First-principles data

Crystal & Symmetry & Case & experiment & Theory & Remark & Static k value \\
\hline
CaCl$_{2}$ & R-3m, #166 & - & CaCl2 (deformed rutile, Pnnm): static permittivity = 10.5 & PBE+D3(BJ) & - & 5.5 \\
ordered Mg$_{0.25}$Zn$_{0.75}$O & Pmm2, #25 & - & - & DFT-PBEsol & doubtful & 8.7 \\
GaScN2 & P3m1 & - & - & DFT-PBEsol & - & 12.9 \\
Zn2STe & P-4m2 & -3% biaxial strain in the (001) plane & - & DFT-PBE & doubtful & 11.0 \\
1T-HfS$_{2}$ & P-3m1, #164 & (0001) in-plane biaxial strain of -2.4% & unstrained HfS2 (CdI2 type, P-3m1): static permittivity = 23.1 (in the basal plane, 298 K, from oscillator fit to reflectance, infrared reflectance) & PBE+D3(BJ) & - & 32.0 \\
w-BN & P63mc & +1.6% biaxial strain in the (11-20) plane & unstrained BN (cubic): static permittivity = 7.1 (polycrystal, 298 K, hot-pressed compact of crystallites, infrared reflectivity oscillator analysis) & DFT-PBEsol & - & 7.0 \\
delafossite ScCuO$_{2}$ & R-3m, #166 & -1.2% axial strain in the [0001] direction & - & DFT-PBEsol & - & 13.4 \\
wurtzite CdS & - & - & static permittivity = 8.9 (300 K) & DFT-PBEsol & doubtful & 9.6 \\
ScYAl$_{2}$N$_{4}$ & P-42m, #111 & - & - & DFT-PBEsol & - & 11.6 \\
tetragonal LaOF & - & - & - & DFT-PBEsol & - & 14.6 \\
NaCl-type BaS & - & +2% axial strain along [001] at fixed cross-section & unstrained BaS (Fm-3m): static permittivity = 11.3 & DFT-PBE & - & 16.1 \\
Zr$_{2}$N$_{2}$S & P6$_{3}$/mmc, #194 & -3% axial strain in the [1-100] direction & - & DFT (LDA) & - & 21.9 \\
ordered Hf$_{0.5}$Zr$_{0.5}$O$_{2}$ & P-4m2, #115 & (001) in-plane biaxial strain of +1% & Hf0.5Zr0.5O2 (ferroelectric orthorhombic, Pca21): static permittivity = 40 (film, 10 nm, C-V measurement) & DFT-PBEsol & - & 90.9 \\
sulvanite-type Cu$_{3}$TaTe$_{4}$ & - & - & - & DFT-PBE & - & 9.3 \\
ZrSnS$_{4}$ & P-3m1, #164 & - & - & PBE+D3(BJ) & - & 25.5 \\
beta-Ge$_{3}$N$_{4}$ & P6$_{3}$/m, #176 & +3% biaxial (0001) strain at constant perpendicular cell length & Ge3N4 (amorphous): static permittivity = 8 (CVD film) & DFT-PBEsol & - & 10.4 \\